Within DFT (r2SCAN), CsInCl₂ in C2/c is found to have a ρ_calc of 3.566 g/cm³, an average nearest-neighbor distance of 2.921 angstrom, a unit-cell parameter a of 10.06 angstrom, a lattice parameter b of 9.237 angstrom, a c-axis lattice parameter of 7.714 angstrom and a conventional-cell β of 124.1 deg. anti-Ruddlesden-Popper Ca₄Sb₂O was studied in hybrid DFT (HSE06), where its ρ_calc equals 3.890 g/cm³, its average nearest-neighbor distance equals 2.687 angstrom, its unit-cell parameter a equals 4.686 angstrom, its c-axis lattice parameter equals 16.32 angstrom and its average of the 9 shortest interatomic distances from the Sb site equals 3.290 angstrom. Experimentally, Ca4Sb2O (I4/mmm) has a = 4.677, c = 16.342 Å (diffraction). HfZn₃ in Pm-3m was studied in DFT (r2SCAN), where its ρ_calc equals 9.732 g/cm³, its average nearest-neighbor distance equals 2.827 angstrom, its unit-cell parameter a equals 3.998 angstrom and its average of the 12 shortest interatomic distances from the Zn site equals 2.827 angstrom. Within DFT (r2SCAN), MgHgO₂ in Pmmn is found to have a ρ_calc of 8.606 g/cm³ and a unit-cell parameter a of 3.206 angstrom. Within DFT (r2SCAN), YVO4 in I41/amd is found to have a ρ_calc of 4.229 g/cm³, an average nearest-neighbor distance of 1.810 angstrom, a unit-cell parameter a of 7.131 angstrom, a c-axis lattice parameter of 6.296 angstrom and a mean bond length at the V site for 4-fold coordination of 1.711 angstrom. As measured, it has a density of 4.22 g/cm³ (298 K) and a = 7.144 Å (tetragonal). Si3CN4 in Pm was studied in DFT (r2SCAN), where its ρ_calc equals 2.979 g/cm³, its average nearest-neighbor distance equals 1.634 angstrom, its unit-cell parameter a equals 4.559 angstrom, its lattice parameter b equals 2.778 angstrom, its c-axis lattice parameter equals 6.703 angstrom and its conventional-cell β equals 91.14 deg. ZrTi2Te6 in P-31m was studied in r²SCAN+D3(BJ), where its ρ_calc equals 6.206 g/cm³, its average nearest-neighbor distance equals 2.791 angstrom, its unit-cell parameter a equals 6.680 angstrom, its c-axis lattice parameter equals 6.596 angstrom and its average of the 6 shortest interatomic distances from the Zr site equals 2.869 angstrom. InGaPAs in Pmm2 was studied in DFT (r2SCAN), where its ρ_calc equals 4.988 g/cm³, its average nearest-neighbor distance equals 2.457 angstrom, its unit-cell parameter a equals 4.062 angstrom, its lattice parameter b equals 4.089 angstrom, its c-axis lattice parameter equals 5.821 angstrom and its average of the 4 shortest interatomic distances from the Ga site equals 2.437 angstrom. Ti₄WNi₃ in P4/mmm was studied in DFT (r2SCAN), where its ρ_calc equals 8.161 g/cm³, its average nearest-neighbor distance equals 2.615 angstrom, its unit-cell parameter a equals 3.113 angstrom, its c-axis lattice parameter equals 11.58 angstrom and its average of the 14 shortest interatomic distances from the Ni site equals 2.792 angstrom. Within DFT (r2SCAN), MgIrZn₂ in P4/mmm is found to have a ρ_calc of 10.01 g/cm³, an average nearest-neighbor distance of 2.725 angstrom, a unit-cell parameter a of 3.853 angstrom, a c-axis lattice parameter of 3.880 angstrom and an average of the 12 shortest interatomic distances from the Ir site of 2.731 angstrom. V₂FeW in P4/mmm was studied in DFT (r2SCAN), where its ρ_calc equals 10.86 g/cm³, its average nearest-neighbor distance equals 2.570 angstrom, its mean bond length at the W site for 8-fold coordination equals 2.570 angstrom and its mean bond length at the Fe site for 8-fold coordination equals 2.570 angstrom. CsNbO₃ in R3m was studied in hybrid DFT (HSE06), where its ρ_calc equals 5.887 g/cm³, its average nearest-neighbor distance equals 2.052 angstrom, its unit-cell parameter a equals 6.002 angstrom, its c-axis lattice parameter equals 7.426 angstrom and its average of the 12 shortest interatomic distances from the Cs site equals 3.019 angstrom. Within DFT (r2SCAN), Zn₂HgPI₃ in Pm is found to have a ρ_calc of 5.269 g/cm³, an average nearest-neighbor distance of 2.496 angstrom, a unit-cell parameter a of 7.056 angstrom, a lattice parameter b of 4.390 angstrom, a c-axis lattice parameter of 7.561 angstrom and a conventional-cell β of 90.67 deg. Within DFT (r2SCAN), SrHgIn2Ge in I4mm is found to have a ρ_calc of 7.377 g/cm³, an average nearest-neighbor distance of 2.913 angstrom, a unit-cell parameter a of 4.764 angstrom, a c-axis lattice parameter of 11.71 angstrom and an average of the 5 shortest interatomic distances from the Hg site of 2.842 angstrom. HfSn₂Se₄Te₂ in C2/m was studied in rVV10, where its ρ_calc equals 6.068 g/cm³, its average nearest-neighbor distance equals 2.734 angstrom, its unit-cell parameter a equals 13.69 angstrom, its lattice parameter b equals 3.888 angstrom, its c-axis lattice parameter equals 10.36 angstrom and its conventional-cell β equals 101.6 deg. AlIn₂Se₂S₂ in C2/m was studied in DFT (r2SCAN), where its ρ_calc equals 5.130 g/cm³, its average nearest-neighbor distance equals 2.595 angstrom, its unit-cell parameter a equals 12.27 angstrom, its lattice parameter b equals 3.747 angstrom, its c-axis lattice parameter equals 6.845 angstrom and its conventional-cell β equals 100.1 deg. Within DFT (r2SCAN), CuZn₃ in I4/mmm is found to have a ρ_calc of 8.237 g/cm³, an average nearest-neighbor distance of 2.628 angstrom, a unit-cell parameter a of 3.717 angstrom, a c-axis lattice parameter of 7.580 angstrom and an average of the 12 shortest interatomic distances from the Cu site of 2.645 angstrom. MgCuZn₂Se₄ in I-42m was studied in DFT (r2SCAN), where its ρ_calc equals 4.823 g/cm³, its average nearest-neighbor distance equals 2.431 angstrom, its unit-cell parameter a equals 5.646 angstrom, its c-axis lattice parameter equals 11.55 angstrom and its average of the 4 shortest interatomic distances from the Cu site equals 2.397 angstrom. Ca2Cu2Sn in Cmmm was studied in DFT (PBEsol), where its ρ_calc equals 5.050 g/cm³, its average nearest-neighbor distance equals 2.749 angstrom, its unit-cell parameter a equals 4.216 angstrom, its lattice parameter b equals 13.96 angstrom, its c-axis lattice parameter equals 3.643 angstrom and its average of the 6 shortest interatomic distances from the Ca site equals 2.968 angstrom. Within DFT (r2SCAN), VPt₂Al in Fm-3m is found to have a ρ_calc of 13.11 g/cm³, an average nearest-neighbor distance of 2.680 angstrom, a unit-cell parameter a of 6.190 angstrom and an average of the 8 shortest interatomic distances from the Pt site of 2.680 angstrom. NiAg₄Al₅ in P4/mmm was studied in DFT (r2SCAN), where its ρ_calc equals 6.722 g/cm³, its average nearest-neighbor distance equals 2.725 angstrom, its unit-cell parameter a equals 2.882 angstrom, its c-axis lattice parameter equals 18.59 angstrom and its average distance from the Ag site to its first coordination shell equals 2.918 angstrom. Be₂SnGeP₂As₂ in C2 was studied in hybrid DFT (HSE06), where its ρ_calc equals 4.439 g/cm³, its average nearest-neighbor distance equals 2.264 angstrom, its unit-cell parameter a equals 7.620 angstrom, its lattice parameter b equals 10.84 angstrom, its c-axis lattice parameter equals 5.388 angstrom and its conventional-cell β equals 135.0 deg. Within DFT (r2SCAN), BaYZnAg₃ in Cc is found to have a ρ_calc of 6.777 g/cm³, an average nearest-neighbor distance of 2.829 angstrom, a unit-cell parameter a of 9.209 angstrom, a lattice parameter b of 8.419 angstrom, a c-axis lattice parameter of 8.885 angstrom and a conventional-cell β of 118.9 deg. Within DFT (r2SCAN), BAl2InN3P in Amm2 is found to have a ρ_calc of 4.270 g/cm³, an average nearest-neighbor distance of 1.812 angstrom, a unit-cell parameter a of 3.250 angstrom, a lattice parameter b of 6.614 angstrom, a c-axis lattice parameter of 9.139 angstrom and a mean bond length at the Al site for 3-fold coordination of 1.894 angstrom. Rb₂K₂BeAs₂ in R-3m was studied in hybrid DFT (HSE06), where its ρ_calc equals 2.622 g/cm³, its average nearest-neighbor distance equals 2.890 angstrom, its unit-cell parameter a equals 5.771 angstrom, its c-axis lattice parameter equals 26.88 angstrom and its mean bond length at the Rb site for 10-fold coordination equals 3.838 angstrom. Cs₄Cd₂SnSi in Amm2 was studied in hybrid DFT (HSE06), where its ρ_calc equals 4.185 g/cm³, its average nearest-neighbor distance equals 3.293 angstrom, its unit-cell parameter a equals 6.967 angstrom, its lattice parameter b equals 11.92 angstrom, its c-axis lattice parameter equals 8.629 angstrom and its average of the 2 shortest interatomic distances from the Cd site equals 2.671 angstrom. TiNbAl₄ in F-43m was studied in DFT (PBEsol), where its ρ_calc equals 4.404 g/cm³, its average nearest-neighbor distance equals 2.693 angstrom, its unit-cell parameter a equals 7.212 angstrom and its average of the 16 shortest interatomic distances from the Ti site equals 3.023 angstrom. InGa₂AlSb₄ in Amm2 was studied in hybrid DFT (HSE06), where its ρ_calc equals 5.225 g/cm³, its average nearest-neighbor distance equals 2.683 angstrom, its unit-cell parameter a equals 4.419 angstrom, its lattice parameter b equals 8.834 angstrom, its c-axis lattice parameter equals 12.51 angstrom and its mean bond length at the In site for 4-fold coordination equals 2.782 angstrom. HfZr₃O₈ in Pmm2 was studied in DFT (PBEsol), where its ρ_calc equals 3.849 g/cm³, its average nearest-neighbor distance equals 1.987 angstrom, its unit-cell parameter a equals 3.998 angstrom, its lattice parameter b equals 6.473 angstrom, its c-axis lattice parameter equals 9.670 angstrom and its average of the 5 shortest interatomic distances from the Zr site equals 2.036 angstrom. Ba₂P in Fm-3m was studied in DFT (r2SCAN), where its ρ_calc equals 4.482 g/cm³, its average nearest-neighbor distance equals 3.325 angstrom, its unit-cell parameter a equals 7.680 angstrom and its average of the 8 shortest interatomic distances from the P site equals 3.325 angstrom. Within hybrid DFT (HSE06), Rb₂TlKH₄ in Cmmm is found to have a ρ_calc of 3.584 g/cm³, an average nearest-neighbor distance of 2.876 angstrom, a unit-cell parameter a of 8.172 angstrom, a lattice parameter b of 11.53 angstrom, a c-axis lattice parameter of 4.114 angstrom and an average of the 6 shortest interatomic distances from the Tl site of 2.887 angstrom. Hf₂InGa in P4/mmm was studied in DFT (r2SCAN), where its ρ_calc equals 11.43 g/cm³, its average nearest-neighbor distance equals 2.926 angstrom, its unit-cell parameter a equals 3.047 angstrom, its c-axis lattice parameter equals 8.476 angstrom and its average of the 12 shortest interatomic distances from the Hf site equals 3.033 angstrom.